With r2SCAN, we obtain for MgSn2Sb3 [Immm] a cell volume per atom of 28.0 Å³/atom. With r2SCAN, we obtain for Pd₂MgBaO₆ [#162] a cell volume per atom of 14.6 Å³/atom. Calculations on V₂Co₂MgO₈ [#12] with r2SCAN+U yield a cell volume per atom of 11.0 Å³/atom. With r2SCAN+rVV10, we obtain for InGe₂P [#31] a cell volume per atom of 24.0 Å³/atom. Calculations on α-ZrBa₂F₈ with r2SCAN+rVV10 yield a cell volume per atom of 14.4 Å³/atom. With HSE06, we obtain for CsTa3O8 [Cmcm] a cell volume per atom of 16.5 Å³/atom. With r2SCAN, we obtain for Al₄Be₂Mn [#63] a cell volume per atom of 13.4 Å³/atom. With r2SCAN, we obtain for Cu₂DyGe₂ [#139] a cell volume per atom of 16.6 Å³/atom. Calculations on sillimanite (Al₂SiO₅) with r2SCAN yield a cell volume per atom of 10.4 Å³/atom. In experiments on it, the volume is 10.38 Å³/atom (298 K, diffraction). With r2SCAN, we obtain for In6ReO12 [R-3] a cell volume per atom of 12.3 Å³/atom. Calculations on Sn₃PbSe₄ [#6] with r2SCAN+rVV10 yield a cell volume per atom of 27.6 Å³/atom. Calculations on HfAl₂ZnN₄ [#31] with r2SCAN yield a cell volume per atom of 11.8 Å³/atom. Calculations on Mo₂Hf₂KRbCs₂N₈ [#4] with HSE06 yield a cell volume per atom of 20.4 Å³/atom. Calculations on Nb₅Sr₂O₉ [#123] with r2SCAN yield a cell volume per atom of 13.0 Å³/atom. Measurements on it find a volume of 12.91 Å³/atom (293 K, diffraction). With r2SCAN+rVV10, we obtain for Bi₂TlNa [#164] a cell volume per atom of 33.2 Å³/atom. Calculations on Ti₄YLuLa₂O₁₀S₄ [#38] with r2SCAN yield a cell volume per atom of 15.4 Å³/atom.